{"formula": "tetragonal VMn2GeN", "sg": "I4/mcm, no. 140", "xc": "PET-OMat-S (machine-learned potential)", "volume [A^3/atom]": 11.3}
{"formula": "Y2NiP", "sg": "Amm2", "xc": "GGA-PBEsol", "volume [A^3/atom]": 19.6}
{"formula": "tetragonal silver bismuth oxide Ag2BiO4", "sg": "I4_1/a, no. 88", "xc": "GGA-PBEsol", "volume [A^3/atom]": 13.1}
{"formula": "LaScZnIn", "sg": "P42/mmc", "xc": "r²SCAN", "volume [A^3/atom]": 25.3}
{"formula": "tetragonal Hf2TiRh3 intermetallic", "sg": "P4/mmm, no. 123", "xc": "PET-MAD-S 1.6 (machine-learned potential)", "volume [A^3/atom]": 16.4}
{"formula": "orthorhombic CdTa4C2P", "sg": "Amm2, no. 38", "xc": "r²SCAN", "volume [A^3/atom]": 14.6}
{"formula": "Fe8N", "sg": "I4/mmm", "xc": "SevenNet-0 (machine-learned potential)", "remark": "doubtful: it relaxed to a cell whose proportions differ from the given one's by over 8%", "volume [A^3/atom]": 11.1}
{"formula": "orthorhombic Ir3Ca5S4O8", "sg": "Amm2, no. 38", "xc": "SevenNet-l3i5 (machine-learned potential)", "volume [A^3/atom]": 15.3}
{"formula": "trigonal yttrium carbide Y2C", "sg": "P-3m1, no. 164", "xc": "r²SCAN", "volume [A^3/atom]": 23.3, "experimental value": "Y2C (R-3m): volume 22.71 Å³/atom (diffraction)"}
{"formula": "AgZnGa", "sg": "I4mm", "xc": "r²SCAN", "volume [A^3/atom]": 16.3}
{"formula": "triclinic Rh4Co6NiRu intermetallic", "sg": "P-1, no. 2", "xc": "HSE", "remark": "doubtful", "volume [A^3/atom]": 13.0}
{"formula": "tetragonal TiCoNiZn intermetallic", "sg": "I-4m2, no. 119", "xc": "SevenNet-0 (machine-learned potential)", "volume [A^3/atom]": 12.4}
{"formula": "orthorhombic ruthenium germanide Ru2Ge", "sg": "Pnma, no. 62", "xc": "GGA-PBEsol", "volume [A^3/atom]": 13.6}
{"formula": "InP", "sg": "P42/mnm", "xc": "HSE", "volume [A^3/atom]": 27.1, "experimental value": "InP (F-43m): volume 25.03 Å³/atom (diffraction)"}
{"formula": "tetragonal Zn2OSe", "sg": "I-42d, no. 122", "xc": "r²SCAN", "volume [A^3/atom]": 16.5}
{"formula": "Sc2AlNbO7", "sg": "Cm", "xc": "r2SCAN+rVV10", "volume [A^3/atom]": 12.9}
{"formula": "orthorhombic W2VGeSi5", "sg": "Fmm2, no. 42", "xc": "r²SCAN", "volume [A^3/atom]": 13.4}
{"formula": "monoclinic Ba2GeBi2", "sg": "C2/m, no. 12", "xc": "GAM", "volume [A^3/atom]": 41.0}
{"formula": "CsRb2Ag3P2", "sg": "R-3m", "xc": "TM", "volume [A^3/atom]": 28.0}
{"formula": "orthorhombic technetium phosphide TcP3", "sg": "Pnma, no. 62", "xc": "PET-OMat-S (machine-learned potential)", "volume [A^3/atom]": 15.5}
{"formula": "tetragonal AlCdZnAgS4", "sg": "I-4, no. 82", "xc": "LDA", "volume [A^3/atom]": 20.5}
{"formula": "tetragonal TiRh2Pd intermetallic", "sg": "P4/mmm, no. 123", "xc": "PET-OMat-S (machine-learned potential)", "volume [A^3/atom]": 14.5}
{"formula": "tetragonal Ta5RhPt4 intermetallic", "sg": "P4/mmm, no. 123", "xc": "PET-MAD-S 1.6 (machine-learned potential)", "volume [A^3/atom]": 16.0}
{"formula": "tetragonal ordered GaP0.75Sb0.25", "sg": "I-42m, no. 121", "xc": "GGA-PBEsol", "volume [A^3/atom]": 22.0}
{"formula": "hexagonal MgAg3Zn3 intermetallic", "sg": "P6_3/m, no. 176", "xc": "PET-MAD-S 1.6 (machine-learned potential)", "volume [A^3/atom]": 16.0}
{"formula": "triclinic GaB4As3PSb", "sg": "P1, no. 1", "xc": "GGA-PBEsol", "volume [A^3/atom]": 15.5}
{"formula": "Rh3Ni", "sg": "I4/mmm", "xc": "PET-OMat-S (machine-learned potential)", "volume [A^3/atom]": 13.3}
{"formula": "orthorhombic ordered Ba5As1.5P1.5", "sg": "Amm2, no. 38", "xc": "PET-MAD-S 1.6 (machine-learned potential)", "volume [A^3/atom]": 36.6}
{"formula": "rhombohedral NiSnBi intermetallic", "sg": "R-3m, no. 166", "xc": "GGA-PBEsol", "volume [A^3/atom]": 22.4}
{"formula": "Cr2Mn3Al", "sg": "P4/mmm", "xc": "r²SCAN", "volume [A^3/atom]": 11.2}
{"formula": "tetragonal YRh2Ga2 intermetallic", "sg": "P4/nmm, no. 129", "xc": "r²SCAN", "volume [A^3/atom]": 17.7}
{"formula": "IrPdGe", "sg": "P4/nmm", "xc": "MACE-MPA-0 (machine-learned potential)", "volume [A^3/atom]": 16.1}